First-principles data

1. Cu2In2S3Se in C2, biaxially strained by -0.5% in the (001) plane: GGA-PBEsol (remark: doubtful: the gap is so narrow that the bands may be crossed or inverted) calculated E_g^dir 0.030 eV [expt.: CuInSe0.5S1.5 (alloy, I-42d): band gap 1.33 eV (film, 295 K, optical transmission)]
2. PbCdSe2 in Pmn21: PET-MAD-S 1.6 (machine-learned potential) G_VRH 10.66 GPa, aggregate Young's modulus Y (VRH) 26.88 GPa, VRH Poisson's ratio 0.261, speed of sound (longitudinal, polycrystalline) 2.171 km s⁻¹, v_t (polycrystal) 1.234 km s⁻¹, Debye temperature (elastic) 134.0 K
3. GeTe (germanium telluride), sheet, strained +3% along both in-plane axes: GGA-PBEsol CBM effective mass 0.10 m_e
4. Pd2RuNiGe2 in P-6m2: MACE-MPA-0 (machine-learned potential) atomic volume 14 Å^3/atom
5. FeCoAgPb in F-43m, at 6 GPa: GGA-PBEsol (remark: doubtful) density of states within about 0.2 eV of the Fermi energy 0.541 states/eV per atom, spin polarization near the Fermi level -25.74 %
6. In2Ga2PAs2Sb in Pmm2: GGA-PBEsol first-shell As bond distance (max.) 2.623 Å
7. VPd3Ni2SiGe2 in Pm, biaxially strained by -1.2% in the (001) plane: GGA-PBEsol calculated electronic band gap 0.0 eV
8. ZrSi3O8 in C2: GGA-PBEsol shortest O–X distance (X in the first shell) 1.619 Å, first-shell O bond distance (max.) 1.631 Å
9. CuSbI4 in P2/m: DFT-LDA minimum optical phonon frequency ω_min at the Γ point (imaginary modes negative) 28.34 cm-1
10. GaAlB2Sb4 in Pmm2: HSE06 hybrid DFT calculated electronic band gap 0.0 eV
11. TiScO3 in P3m1, at 5 GPa: GGA-PBE a-axis lattice constant 3.322 Å, unit-cell edge length c 5.469 Å, crystal density 4.474 g/cm^3, average nearest-neighbor distance ⟨d_NN⟩ 2.066 Å, mean bond length between the Sc site and its 7 nearest neighbours 2.198 Å
12. gray tin (tin): GFN1-xTB (tight binding) atomic volume 34 Å^3/atom [expt.: volume 34.19 Å³/atom (diffraction)]
13. BaGd in Pm-3m: GGA-PBEsol total magnetic moment per atom 3.9 μB/atom
14. breithauptite (nickel antimonide) in P6_3/mmc, initial symmetry P63/mmc: RPBE density of states within about 0.2 eV of the Fermi energy 0.537 states/eV per atom, ⟨v_F⟩ 5.953 10⁵ m/s
15. SiO2 in P6222: HSE06 hybrid DFT calculated E_g^dir 7.715 eV [expt.: SiO2 (P42/mnm): optical gap 8.75 eV (single crystal, 290 K, optical absorption threshold)]
16. CsKMgSe2 in P-4m2, on the lattice of CsKMgTe2: GGA-PBEsol (remark: doubtful) average ε_∞ 4.575, long-wavelength index of refraction (isotropic average) 2.139
17. CdMnTe2 (cadmium manganese telluride) in P-3m1, ε_[0001] = -3%, uniaxial: GGA-PBEsol calculated electronic band gap 0.0 eV [expt.: unstrained CdMnTe2 (alloy, F-43m): band gap 2.1 eV (293 K, optical absorption edge)]
18. ordered Mg0.6Zn0.4O in C2/m, ε_[001] = +3%, uniaxial: rigid-ion Morse (force field) atomic volume 9 Å^3/atom
19. In2GaAlO6 (indium gallium aluminum oxide) in P-6m2, biaxially strained by -0.5% in the (0001) plane: GW (G₀W₀@PBE) calculated E_g^dir 3.788 eV
20. LaAl2C in P6222: MACE-MPA-0 (machine-learned potential) (remark: without LO-TO splitting) highest-frequency Γ mode without LO–TO splitting 493 cm-1
21. Ga5AlAs6 (gallium aluminum arsenide) in P3m1, ε_[1-100] = -0.8%, uniaxial: GGA-PBEsol calculated E_g^dir 0.198 eV
22. Co-Ag-Sn compound Co3Ag3Sn2 in Pmm2, biaxially strained by -1% in the (100) plane: PET-OMat-S (machine-learned potential) E_strain 0.878 meV/atom, average in-plane stress (σ_xx + σ_yy)/2 (tensile > 0) -0.892 GPa
23. CdSn3O4 (cadmium tin oxide), sheet, -1% in-plane uniaxial strain perpendicular to the shortest lattice vector: MACE-MPA-0 (machine-learned potential) E_strain 0.664 meV/atom, σ_2D (uniaxial, tensile positive) -0.547 N/m
24. RbSrI3 (rubidium strontium iodide) in Pnma: B3LYP calculated E_g^dir 5.056 eV
25. Hg5S2SeTe2 in I4mm: MACE-MPA-0 (machine-learned potential) minimum optical phonon frequency ω_min at the Γ point (imaginary modes negative) -36.83 cm-1
26. wurtzite beryllium sulfide: DFT-LDA atomic volume 14 Å^3/atom
27. ScTaO4 in Cmmm: MACE-MPA-0+D3(BJ) (machine-learned potential) G_VRH 89.00 GPa, aggregate Young's modulus Y (VRH) 232.2 GPa
28. SrCaRu2O6 (strontium calcium ruthenium oxide) in P4/mmm, under an applied pressure of 12 GPa: revPBE (remark: doubtful) density of states within about 0.2 eV of the Fermi energy 0.452 states/eV per atom, maximum local spin moment 1.111 μB
29. PdAu in R-3m: GGA-PBEsol (remark: without LO-TO splitting) highest-frequency Γ mode without LO–TO splitting 200 cm-1
30. Pt-Al compound Pt2Al3 in P-3m1, biaxially strained by -1.6% in the (0001) plane: optB86b-vdW density of states within about 0.2 eV of the Fermi energy 0.172 states/eV per atom, E_strain 7.030 meV/atom, average in-plane stress (σ_xx + σ_yy)/2 (tensile > 0) -4.379 GPa
31. Fe2CoPd in R3m: EAM (force field) minimum optical phonon frequency ω_min at the Γ point (imaginary modes negative) 72.92 cm-1
32. ordered In0.5Ga0.5P in P3m1, biaxially strained by -1.5% in the (0001) plane: GFN1-xTB (tight binding) E_strain 4.819 meV/atom, average in-plane stress (σ_xx + σ_yy)/2 (tensile > 0) -2.173 GPa